First-principles data

| Compound | Space group | Case | Functional | Remark | Result | expt. |
|---|---|---|---|---|---|---|
| amorphous InGaZnO4 of low density (4.75 g/cm³) | - | O atom (bonded to 2 In and 1 Zn; 3.50 Å from the defect) at interstitial H (charge -1; as a hydroxyl; nearest metals In at 2.6 Å, Zn at 2.7 Å, In at 2.7 Å, Ga at 3.0 Å and Ga at 3.1 Å) | LAK on r2SCAN geometries | such values missed their lab check; a learned potential made the glass; metals trap two of the electrons, and in HSE06 such forms are almost never as stable as charge +1 | ¹⁷O quadrupole coupling constant (C_Q) 4.25 MHz | - |
| H-covered Si(100)-(2×1) at 1 ML (one H per dimer atom) | - | reaction Si-H* + GaMe3 → Si-GaMe2* + CH4 (ligand exchange on a hydrogen-ended surface), 1.18 nm² cell | transition-state theory on HSE06-D3(BJ)//r2SCAN+rVV10 | not checked against measurements | log10 of the number of barrier crossings per second per free site from the gas at 1 Torr, 100 °C -7.7; log10 of the number of barrier crossings per second per free site from the gas at 1 Torr, 200 °C -6.0; log10 of the number of barrier crossings per second per free site from the gas at 1 Torr, 300 °C -4.8; log10 of the number of barrier crossings per second per free site from the gas at 1 Torr, 400 °C -4.0; log10(k/s⁻¹) from the adsorbed state at 100 °C -2.1; log10(k/s⁻¹) from the adsorbed state at 200 °C 1.0 | - |
| self-trapped holes (a peroxide at charge +2) in amorphous In-Ga-Zn oxide (In:Ga:Zn = 3:2:1) | - | on atoms within a few Å of an O site at the top of the valence band, originally bonded to Zn at 1.90 Å, In at 2.08 Å, In at 2.10 Å, Fermi level at the conduction band minimum, against the perfect film | HSE06 | a learned potential made the glass; not checked against measurements, and a related check on crystals missed; one site in one model | formation energy in charge state +2 2.78 eV | - |
| amorphous Al2O3 with 7.2 OH per nm² | - | reaction O-H* + MoO2Cl2 → O-MoO2Cl* + HCl at a full inhibitor layer of iodoethane (bound by EtI + H* → C2H5* + HI; 4.5 per nm²), less one molecule per cell,, 1.11 nm² cell | r2SCAN+rVV10 | one patch of a glass that a learned potential made; the slab has a lower form | dTS(H–Cl), reacting atoms 1.54 Å; dTS(Mo–O), reacting atoms 2.25 Å; dTS(O–H), reacting atoms 1.23 Å; dTS(Mo–Cl), reacting atoms 3.03 Å | - |
| reaction Al(N(CH3)2)(Cp)* → Al(Cp)* + N(CH3)2* on Al-terminated γ-TiAl(110) | - | - | rev-vdW-DF2 | - | Al-N bond length in the transition state (breaking bond) 3.33 Å; magnitude of the TS imaginary frequency with the slab atoms held fixed 98 1/cm; net adsorbate charge at the transition state from Bader analysis -1.12 e; ZPE difference between transition state and initial state -0.04 eV | - |
| Al(N(CH3)2)I2 adsorbed on Al-terminated θ-CuAl2(001) | - | - | RPBE//rev-vdW-DF2 | the same calculation in rev-vdW-DF2 missed its lab check on binding energies | harmonic Gibbs free energy of adsorption at 10 Pa and 200 °C 0.34 eV; harmonic Gibbs free energy of adsorption at 10 Pa and 300 °C 0.64 eV; harmonic Gibbs free energy of adsorption at 10 Pa and 400 °C 0.94 eV | - |
| aqueous cleavage of the In-N bond of In(OH)2(H2O)-NHIn(OH)2(H2O) (a cluster model of InN) by H2O2 (keeping its O-O bond) | - | 3 further explicit waters, etchant at 1 mol/L, a path on which the metal first binds the new group | B3LYP-D4/C-PCM | this method missed its lab check; the metal has fewer neighbors than in many solids, so may react far more easily than its film; the metal may hold too few waters; ωB97M-V's barriers on metals are below measured ones; forms with a further bridge, which can be much lower, were left out | rise in G at 25 °C evaluated between the same two points as the ωB97M-V barrier 63.8 kJ/mol | - |
| gaseous SiFCl2Br⁻ | - | doublet, anion of: bromodichlorofluorosilane | ωB97X-D3(BJ) | - | bond angle ∠(Br–Si–F) 94 deg; θ(Cl–Si–Cl) 100 deg; smallest ∠(Cl–Si–F) 96 deg; largest ∠Cl–Si–F 103 deg | - |
| bare Ru(0001) | - | reaction Zr(NMe2)4 → C8H23N4Zr* + H* (by C-H scission; Zr(NMe2)4 = tetrakis(dimethylamido)zirconium), 1.01 nm² cell, gas at 10 Pa | transition-state theory on r2SCAN+rVV10 | this method missed its lab check on sticking probabilities; crowded by its periodic images | Arrhenius Ea of the reaction from the adsorbed state at 250 °C 0.31 eV; log10(ν / s⁻¹) of the reaction out of the adsorbed state at 250 °C 13.2; log10 k_fwd (k_fwd in s⁻¹, adsorbed reactant) at 250 °C 10.2; log10 of the backward rate constant (s⁻¹) at 250 °C 4.0; log10 γ (γ = reaction probability per collision) at 250 °C 0.0 | - |
| gas-phase reaction ScCp3 → ScCp2 + Cp | - | - | PBE0-D3(BJ) | not checked against measurements | BDE_298 288.8 kJ/mol; reaction entropy at 298 K and 1 bar 233 J/(mol K) | - |
| Zn/1T-HfS2 monolayer with one upper-face S monovacancy (one Zn atom, no substrate) | - | - | r2SCAN+rVV10 | not checked against measurements | top-to-bottom penetration barrier (Eb) from the as-landed adsorbed state 1.79 eV; Eb(bottom→top) through the sheet, referenced to the landing site 0.80 eV | - |
| the gas-phase dissociative ionization e⁻ + Zr(OH) → Zr + OH⁺ + 2 e⁻ | - | - | CCSD(T)//ωB97X-D3(BJ) | not checked against measurements; an atom's spin-orbit lowering may be too small | thermodynamic energy threshold E_thr at 0 K 18.22 eV | - |
| the aqueous cleavage of the Si-O bond of Si(OH)3-OSiH3 (a cluster model of SiO2) by HF2⁻ | - | 1 further explicit water, etchant at 1 mol/L, associative path | r2SCAN-D4/SMD//B3LYP-D4 | this method missed its lab check; the change with temperature is unreliable; with so few waters the separated reactants lie too high, so the etchant seems too reactive | log10 k (Eyring, per bond, k in s⁻¹, 80 °C, 1 M etchant) 6.2 | - |
| TiN(111) slab capped by a complete O plane in place of the next N plane, with one O–H bond per three capping O atoms | - | C atom (in C8H27MoN4; bonded to 3 H and N; one of 8 alike) of reacted Mo(NMe2)4 (turned into C8H27MoN4 (with H3 from the slab, on O)), coverage 1.08 per nm² | RPBE ΔSCF on r2SCAN+rVV10 geometries | not checked against measurements; an idealized termination; other products may be lower; the hole is probably overscreened in this small cell | core-level C 1s binding-energy shift (relative to C bonded to 3 H and N in gaseous Mo(NMe2)4, after adding the adsorbate-free surface's work function) -0.81 eV | - |
| gas-phase reaction ReCp(CO)2(PF3) → ReCp(CO)2 + PF3 | - | - | PBE0-D3(BJ) | - | Re-L bond length in the reactant (L = leaving ligand, bound through P) 2.209 Å; total Mayer-Wiberg bond order to the leaving ligand 0.95; relaxed stretching force constant of the bond being broken 317 N/m; Bader fragment charge of the leaving ligand before dissociation -0.09 e; electronic bond dissociation energy without fragment relaxation 318 kJ/mol | - |
| rearranged form of α-cristobalite SiO2(101) with NH2, after replacing 1.2 NH2 per nm² by Cl | - | 1.63 nm² cell | RPBE//r2SCAN+rVV10 | the surface is metastable, as it has a lower form | vacuum level shift relative to the unmodified surface, referenced to the electrostatic potential deep in the slab 0.65 eV | - |
| non-crystalline TiO2 | - | reaction Ti-O + NH3 → Ti-NH2 + H-O of one molecule with one Ti-O bond, at one 2.02 Å bond picked as typical, with the attacked Ti bonded to 6 O, and the leaving O to 3 Ti at angles of 109° and 129° to the bond | r2SCAN+rVV10 | a learned potential made the glass; other bonds change too; rough, as the saddle's unstable mode wasn't resolved; the attacked bond doesn't fully break | change in zero-point energy from the isolated gas molecule and empty glass to the transition state 0.04 eV | - |
| bare Ge(100) p(2×2) surface with tilted dimers | - | surface Ge atom (bonded to H and 3 Ge; 0.4 Å below the adsorbate-free surface's top heavy atom) beside reacted trisilylamine (split into H8NSi3 (on Ge) and H (on Ge)), coverage 0.78 per nm² | r2SCAN ΔSCF on r2SCAN+rVV10 geometries | its lab check passed, but had no case like this; a 3p hole stands in for the 3d one; other products may be lower | binding energy Eb of the germanium 3d5/2 level with respect to the vacuum level of the surface without adsorbates (calibrated to one measured line) 33.86 eV; germanium 3d5/2 core-electron binding energy shift (ΔCEBE) from the same level in the substrate 0.06 eV; initial-state contribution to the substrate-referenced germanium 3d5/2 binding-energy shift -0.13 eV; relaxation contribution to the Ge 3d5/2 chemical shift with respect to the substrate peak 0.19 eV | - |
| B2 ScCu | Pm-3m | - | PBEsol | - | cell parameter a 3.209 Å | a = 3.257 Å (experimental lattice constant quoted from earlier work) |
| amorphous Ga2O3 (a-Ga2O3) | - | O atom (bonded to 4 Ga; 2.96 Å from the defect) at an O vacancy holding one H (charge -1; as H on metal; the missing O was bonded to 3 Ga; nearest metals Ga at 1.7 Å, Ga at 1.9 Å, Ga at 2.2 Å, Ga at 2.7 Å and Ga at 3.2 Å) | r2SCAN | such values missed their lab check; a learned potential made the glass; metals trap two of the electrons, and in HSE06 such forms are almost never as stable as charge +1; the sign means little, as η is near 1 | ¹⁷O quadrupole coupling constant (C_Q) 2.17 MHz; quadrupolar asymmetry 0.99 | - |
| β-Si3N4(0001) with 6.0 F and 6.0 NH per nm² | - | etch step (*N)SiF3 + CHF3(g) → *N(CHF2) + SiF4(g) (CHF3 breaking the last Si-N back bond; once the site has reacted with 2 HF), 1.50 nm² cell | r2SCAN+rVV10 | - | silicon-fluorine distance in the transition-state geometry, for the bond that forms 1.64 Å; nitrogen-carbon distance in the transition-state geometry, for the bond that forms 2.50 Å; interatomic F-C distance in the activated complex (bond cleaved by the reaction) 2.42 Å; interatomic Si-N distance in the activated complex (bond cleaved by the reaction) 1.89 Å; lower bound on the imaginary frequency of the transition state 149 1/cm | - |
| amorphous In-Ga oxide (In:Ga = 1:5) | - | Ga atom (neighbours O at 1.88, 1.88 and 1.90 Å; H at 1.53 Å; nearest metal Ga at 2.93 Å; 1.53 Å from the defect) at interstitial H (charge -1; as H on metal; nearest metals Ga at 1.5 Å, Ga at 2.8 Å, Ga at 3.1 Å, Ga at 3.3 Å and In at 3.4 Å) | HSE06 on r2SCAN geometries | such values missed their lab check; a learned potential made the glass; usually not the lowest form at this charge | ⁷¹Ga quadrupole coupling constant (C_Q) -27.9 MHz; quadrupolar asymmetry 0.65 | - |
| the aqueous cleavage of the Si-O bond of Si(CH3)2F-OSiH3 (a cluster model of a low-k organosilicate) by HF2⁻ | - | 3 further explicit waters, etchant at 1 mol/L, associative path | LC-ωPBE-D3(BJ)/SMD//B3LYP-D4 | this method missed its lab check | Gibbs free energy of the reactant complex relative to the separated reactants at 25 °C 36.1 kJ/mol; ΔG of TS1 for Si-F bond formation at 25 °C with respect to the separate reactants 58.7 kJ/mol; free energy of the adduct intermediate relative to the isolated reactants at 25 °C 54.5 kJ/mol; ΔG(separated reactants → TS2) for Si–O bond cleavage with transfer of hydrogen at 25 °C 66.9 kJ/mol; Gibbs free energy of the product complex relative to the separated reactants at 25 °C 39.8 kJ/mol | - |
| the reaction Ti(N(CH3)2)2Cl* → Ti(N(CH3)2)2* + Cl* on Si-terminated C54-TiSi2(111) | - | - | harmonic transition-state theory on RPBE//rev-vdW-DF2 | - | log10 of the forward rate constant in s⁻¹ at 200 °C 7.8; log10 of the forward rate constant in s⁻¹ at 300 °C 8.7; log10 of the forward rate constant in s⁻¹ at 400 °C 9.4; log10 of the reverse rate constant in s⁻¹ at 300 °C, per site at unit coverages 11.4 | - |